Simulation summary

- IrCo (R-3m): SevenNet-l3i5 (machine-learned potential) V/N 12.7 A^3/atom
- NiTi7Si8 (Cm): MACE-MPA-0 (machine-learned potential) V/N 14.5 A^3/atom
- WC-type MoP: PBEsol V/N 14.1 A^3/atom [experimental value: volume = 14.35 Å³/atom (diffraction)]
- Sn2AsF (Pmn21): rev-vdW-DF2 V/N 25.4 A^3/atom
- ordered AlAs0.25P0.75 (P-43m): PBEsol V/N 21.1 A^3/atom
- RbCuMnS2 (I-4m2), -1% biaxial strain in the (100) plane: PBEsol V/N 19.9 A^3/atom
- TaNb3S8 (P2/m), +1.5% biaxial strain in the (001) plane: MACE-MPA-0 (machine-learned potential) (remark: doubtful: it relaxed to a cell whose proportions differ from the given one's by over 8%) V/N 20.6 A^3/atom
- Sn2Ge5Si5 (P3m1): GFN1-xTB (tight binding) V/N 24.5 A^3/atom
- AlBiO3 (R3m): PBE+D3(BJ) V/N 13.0 A^3/atom
- ordered Cd0.8Hg0.2S (P3m1): PET-OMAD-S (machine-learned potential) V/N 24.9 A^3/atom
- RhIr5 (Pmm2): r2SCAN V/N 14.2 A^3/atom
- Bi2Y2AsCl (P3m1): PBE+D3(BJ) V/N 28.9 A^3/atom
- ordered W0.5Mo0.5SeTe (P-6m2), biaxially strained by +2.4% in the (0001) plane: PBE+D3(BJ) V/N 22.6 A^3/atom
- ideal beta-cristobalite GeO2, under an applied pressure of 1.5 GPa: WC V/N 21.2 A^3/atom [experimental value: GeO2 (P42/mnm) at ambient pressure: volume = 9.20 Å³/atom (diffraction)]
- Ga3AlAs2Bi2 (Pm), +1% biaxial strain in the (001) plane: PBE V/N 28.8 A^3/atom
- ZnPtZr4 (C2/m), +2% axial strain in the [100] direction: PET-OMat-S (machine-learned potential) V/N 20.4 A^3/atom
- Al2Au (I4/mcm), at 9 GPa: PBEsol V/N 16.0 A^3/atom [experimental value: Al2Au (Fm-3m) at ambient pressure: volume = 18.00 Å³/atom (diffraction)]
- KNaCl2 (R-3m): PBE V/N 27.4 A^3/atom
- FeTeSe (Pmn2_1), biaxially strained by +1% in the (001) plane: PBE V/N 19.3 A^3/atom
- GaInS3 (P6_3/mmc): PBE V/N 21.8 A^3/atom
- ordered Mg0.5Zn0.5O (Pmma): MACE-MPA-0+D3(BJ) (machine-learned potential) V/N 11.3 A^3/atom
- CuAu-I Ga0.5Al0.5As: SevenNet-l3i5 (machine-learned potential) V/N 23.8 A^3/atom
- Ir6ScBaSi4 (P6/mmm), under an applied pressure of 12 GPa: PBEsol V/N 15.6 A^3/atom
- ordered In0.5Sc0.5N (Cm): PBEsol V/N 14.7 A^3/atom